chalcopyrite cadmium silicon diphosphide by DFT (PBE) => atomic volume 21.7 Å^3/atom
B2 caesium bromide by r2SCANh => highest vibrational frequency at Γ including longitudinal-transverse optical splitting 110 cm^-1, LO(Γ) frequency 110 cm^-1 [measured: zone-centre LO phonon = 112 cm⁻¹ (infrared reflectivity oscillator fit)]
CdEuGeS4 (space group Ama2) by BEEF-vdW => calculated VBM–CBM gap 0.40 eV [measured: band gap = 2.5 eV (orthorhombic)]
B2 titanium nickelide (space group Pm-3m) by r2SCAN0 => atomic volume 13.8 Å^3/atom [measured: TiNi (P21/m): volume = 13.73 Å³/atom (diffraction)]